Simulation summary

kesterite Cu2S4SnZn by revPBE → formation energy per atom -0.42 eV/atom [expt.: formation enthalpy -468 kJ/mol (at 298 K, by reaction calorimetry from simple sulphides)]
CeRu2Si2 (I4/mmm) by AM05 → formation energy per atom -0.88 eV/atom
LiBa4Ga5Se12 (P-421c) by r2SCAN+D3 → formation energy per atom -1.45 eV/atom
rock-salt EuS by rVV10 → formation energy per atom -2.28 eV/atom [expt.: formation enthalpy -106.7 kcal/mol (298 K)]
spinel CuRh2S4 (No. 227) by BLYP → formation energy per atom -0.44 eV/atom
sulvanite Cu3NbSe4 by rev-vdW-DF2 → formation energy per atom -0.48 eV/atom
KS8Sb5 (No. 7) by HSE06+D3 → formation energy per atom -0.47 eV/atom
rock-salt CTh by hybrid DFT (HSE06) → formation energy per atom -0.39 eV/atom [expt.: formation enthalpy -29.6 kcal/mol (single crystal, 298 K)]
β-Na2S2 by r2SCAN+D4 → formation energy per atom -1.01 eV/atom [expt.: formation enthalpy -1.03 eV/atom (powder, 298.15 K, experimental value quoted from the National Bureau of Standards tables)]
AgZr2 (No. 139) by HSE06+D3 → formation energy per atom -0.11 eV/atom
B32 InLi by rev-vdW-DF2 → formation energy per atom -0.28 eV/atom
alpha-Co2Si by DFT-PBE → formation energy per atom -0.44 eV/atom [expt.: formation enthalpy -115 kJ/mol (298 K)]
Al2Mg3O12Si3 garnet by DFT-PBEsol → formation energy per atom -2.92 eV/atom [expt.: formation enthalpy -3.2604 eV/atom (pyrope, 298 K)]
antifluorite Li2Se (No. 225) by PBE+D3 → formation energy per atom -1.32 eV/atom [expt.: formation enthalpy -401.8 kJ/mol]
rutile F2Ni by r2SCAN+D4 → formation energy per atom -2.27 eV/atom [expt.: formation enthalpy -651.4 kJ/mol, or -2.25 eV/atom (298 K)]
Bi2O2Se (No. 139) by HSEsol → formation energy per atom -0.97 eV/atom [expt.: formation enthalpy -0.9072 eV/atom (298 K, temperature dependence of measured decomposition pressure)]
alpha-IrLi2O3 (No. 12) by DFT-PBEsol → formation energy per atom -1.43 eV/atom
rhombohedral Cl3CsGe (No. 160) by rVV10 → formation energy per atom -1.58 eV/atom
cubic O3Sc2 (No. 206) by hybrid DFT (HSE06) → formation energy per atom -3.74 eV/atom [expt.: formation enthalpy -455.4 kcal/mol (298 K)]
PrLuSe3 (Cmcm) by BEEF-vdW → formation energy per atom -1.86 eV/atom
rock-salt CsH (Fm-3m) by r2SCAN+rVV10 → formation energy per atom -0.29 eV/atom [expt.: formation enthalpy -49.9 kJ/mol (NaCl type, 298 K)]
perovskite BaO3Sn by vdW-DF2 → formation energy per atom -2.38 eV/atom
Sm2Ti2O5S2 (I4/mmm) by HSEsol → formation energy per atom -3.16 eV/atom
rock-salt BaSe by HSEsol → formation energy per atom -2.31 eV/atom [expt.: formation enthalpy -89 kcal/mol (298.15 K)]